Computed values

* delafossite CuNdO₂: r²SCAN (remark: 4f moments left out) net magnetic moment μ 0.00 μB per atom
* ZnCuTe₂ (I4̄2d, No. 122), (110) facet: GGA-PBE E_vac − EF 5.27 eV
* Rb₂ZrO₃ (rubidium zirconate) (Cmc2₁, No. 36): r²SCAN calculated band gap Eg 4.26 eV
* HgSrO₂ (R3̄m, No. 166): r²SCAN calculated minimum direct energy gap 3.30 eV
* TlBF₆ (P2₁/c, No. 14): G0W0 from r2SCAN calculated electronic energy gap Eg in the G0W0 approximation 5.05 eV
* Cs2TiO3 (Cmcm): r²SCAN density 4.28 g cm⁻³, decomposition energy ΔEd (compound minus competing phases) 13 meV per atom, E_coh 5.03 eV per atom
* ThCoSi (P4/nmm): r2SCAN+rVV10 formation energy from the elements -0.68 eV per atom
* GaP with 20% GaAs, doped with 10^18.95 cm⁻³ Be, grown at 1000 °C with anion share 0.45: HSE (33% exact exchange) defect energies in mass action (remark: in holes, at the solubility limit) log10 of the maximum achievable doping in cm⁻³ 19.57
* GaCoPu (C2/m, No. 12): r²SCAN net magnetic moment μ 1.46 μB per atom
* Si: silicon with 2 B, 1 F and 1 H added, and 1 Si removed, in charge state −1, structure d32295: our DFT code (PBEsol) E − E_start -1.33 eV
* La3Rh3Ge2Si (Pmmn), no spin: r2SCAN+rVV10 density 7.82 g cm⁻³, E_coh 5.77 eV per atom, DOS at EF 0.649 per eV per atom
* antiperovskite AlLa₃N (Pm3̄m, No. 221): r2SCAN+rVV10 net magnetic moment μ 0.00 μB per atom
* Y2OsHg (Fm-3m), (111) surface: r2SCAN+rVV10 surface energy 1.45 J/m²
* Os₃WB₄ (P6̄m2, No. 187): r²SCAN density 15.73 g cm⁻³, E_coh 7.38 eV per atom, DOS at EF 0.241 per eV per atom
* RbLuO2 (R-3m): r²SCAN cell volume per atom 16.2 Å^3/atom; vs experiment: volume 15.98 Å³/atom (diffraction)
* A-type NiSi₂ contact on silicon doped to 3 × 10²⁰ cm⁻³ with 3/3 monolayer of boron in atomic plane 0: GGA-PBEsol work of separation W_sep 2.92 J/m², EF depth into the slab bands 0.00 eV
* K3OI (Pm-3m): r2SCAN+rVV10 net magnetic moment μ 0.00 μB per atom
* H-lanthanum borate: r²SCAN formation energy from the elements -3.33 eV per atom
* Cs2Zn3O4 (C2/c), (110) surface: r2SCAN+rVV10 ionisation energy 2.79 eV
* KY2Ga6 (P6/mmm), (0001) surface: GGA-PBE E_vac − EF 1.55 eV
* Be3ZnPo2Te2 (Pm): r2SCAN+rVV10 calculated band gap Eg 1.62 eV
* PbZr3Si4O16 (C222): G0W0 from r2SCAN calculated electronic energy gap Eg in the G0W0 approximation 4.54 eV
* Zn3S2F2 (I-4m2), start: r²SCAN: GW (G0W0 from r2SCAN) calculated band gap Eg 4.24 eV
* GaAs, doped with 10^18.33 cm⁻³ Be, grown at 500 °C with anion share 0.8: VASP (PBEsol) common logarithm of the number of holes per cubic centimeter 18.33, base-10 logarithm of the compensating charge per cubic centimeter 12.76, log10 of the solubility limit in cm⁻³ 20.43, solute supersaturation Δμ -0.694 eV
* PbLiIO₆ (P312, No. 149): r2SCAN+rVV10 cell volume per atom 12.8 Å^3/atom
* NV⁻ in diamond with back Ge at (−0.8, −0.8, 0)% strain: our DFT code (PBE, 216 sites) axial zero-field splitting (ZFS) constant D 2247 MHz
* ZnMg₃Te₄ (P4̄3m, No. 215): the study of doping limits (r2SCAN, against HSE06's band edges) p-type dopability limit above the valence band edge 0.55 eV, n-type pinning energy below the CBM 0.73 eV, min(n-type doping limit below CBM, p-type doping limit above VBM) 0.55 eV
* CsAlTiO4 (F-43m): r²SCAN EST (hole) 0.48 eV, hole polaron level above the VBM 1.11 eV
* PtPd₂Ac₂Ba (Cmcm, No. 63): r2SCAN+rVV10 net magnetic moment μ 0.00 μB per atom
* GaAs with a thickness of 0.95 µm and a doping concentration of 1 × 10¹⁵ cm⁻³: diode avalanche simulation with ionisation coefficients from HSE06-matched PBE bands and PBE phonons V_(BR) 29.3 V
* BeIr₂KB (I4mm, No. 107), (001) facet: r²SCAN surface energy 0.46 J/m²
* CFI-framework SiO₂ at 380 K and 1 bar, binary SF₆/N₂, feed y_SF₆ = 10%, p_des = 0.02 bar: VASP (PBE-D3) desorption percentage 49.6 %